Compound & Space group & Case & Functional & Cell volume per atom [Å³/atom] & lab value \\
\hline
FePtNi2 & P2/m & +0.75% biaxial strain in the (010) plane & DFT-PBEsol & 12.0 & - \\
Ti3CN2 & Immm & -2.4% biaxial strain in the (010) plane & MACE-MPA-0 (machine-learned potential) & 9.3 & - \\
GeSi₃O₈ & P321 & P321 order with 50% unlike pairs & DFT-PBEsol & 16.3 & - \\
SnNi₄Hf & F4̄3m & - & DFT-PBEsol & 13.2 & - \\
TiZr₂HfO₈ & Cm & - & DFT-r2SCAN & 13.5 & - \\
GeSiO₄ & I4̄ & - & DFT-PBE & 15.9 & - \\
ZnMgSe₂ & P4/mmm & - & PET-OMat-S (machine-learned potential) & 20.2 & - \\
PbSr & Cmcm & -1% uniaxial strain along [100] & MACE-MPA-0 (machine-learned potential) & 37.0 & unstrained PbSr (Cmcm): volume 35.66 Å³/atom (diffraction) \\
orthorhombic tridymite (silica) & C222₁ & - & DFT (LDA) & 13.5 & volume 15.08 Å³/atom (diffraction) \\
KTaO3 & Pm-3m & - & LAK & 12.9 & volume 12.69 Å³/atom (298 K, diffraction) \\
Mo₃SnS₈ & Imm2 & - & PBE+D3(BJ) & 18.5 & - \\
HgCd₄SSe₄ & R3m & at 6 GPa & Stillinger-Weber (force field) & 24.7 & - \\
Mn₄CaSr₂O₈ & Cmmm & - & PBE+U & 14.2 & - \\
sodium magnesium fluoride & Pm3̄m & - & DFT-PBE & 12.3 & NaMgF3 (Pnma): volume 11.29 Å³/atom (diffraction) \\
NiTi2 & Fm-3m & - & DFT-r2SCAN & 16.4 & NiTi2 (Fd-3m): volume 14.94 Å³/atom (diffraction) \\
NbZrF₆ & Fm3̄m & - & MACE-MPA-0 (machine-learned potential) & 19.2 & - \\